Benchmark for Cs2PdI6 (I4/mmm)

Lattice constant c. Calculations give 8.97 Å with PBEsol and 9.217 Å with r2SCAN. Measurements give 9.24 Å (single crystal, single-crystal X-ray diffraction).

Lattice constant a. Calculations give 9.123 Å with r2SCAN and 8.865 Å with PBEsol. Measurements give 8.987 Å (single crystal, single-crystal X-ray diffraction).